[WC] orthorhombic Fe2Co2PdNi3 [Pmm2]: average volume per atom = 11 Å^3/atom
[PET-OMat-S (machine-learned potential)] orthorhombic Ti2TaPd3Ge3 [Amm2], +1.5% equibiaxial strain in (100): average volume per atom = 16 Å^3/atom
[SevenNet-0+D3(BJ) (machine-learned potential)] monoclinic NaHSeO4 (sodium biselenate) [P2_1/c], +2.4% [001] uniaxial strain: average volume per atom = 13 Å^3/atom; vs lab value: unstrained NaHSeO4 (P21/c): volume 13.01 Å³/atom (diffraction)
[GGA-PBEsol] smithsonite (zinc(II) carbonate) [R-3c]: average volume per atom = 9 Å^3/atom; vs lab value: volume 9.39 Å³/atom (diffraction)
[PET-OMat-S (machine-learned potential)] orthorhombic MnFe2Pt4Ni5 [Pmmm]: average volume per atom = 13 Å^3/atom
[SevenNet-l3i5 (machine-learned potential)] rhombohedral ordered ScIn0.5Al0.5O3 [R3], R3-type order, 23% pairs of dissimilar atoms: average volume per atom = 11 Å^3/atom
[GGA-PBE] CaPbTi2O6 [Pmm2]: average volume per atom = 14 Å^3/atom
[DFT-LDA] VTaO4 [Cmmm]: average volume per atom = 11 Å^3/atom